Computed values

Crystal; Space group; Case; Theory; Cell volume per atom [Å³ per atom]; measured
NaInO2; R-3m; under 20 GPa pressure; WC; 10.8; -
WC-type NbN; -; +1% uniaxial deformation along [0001]; PET-MAD-S 1.6 (machine-learned potential); 11.0; unstrained NbN (P-6m2): volume = 10.44 Å³/atom (diffraction)
CaCNP; R3m; -; MACE-MPA-0 (machine-learned potential); 19.6; -
Mn3Co3Ga2N2; Pmmm; -2% biaxial strain in the (100) plane; PET-OMat-S (machine-learned potential); 10.3; -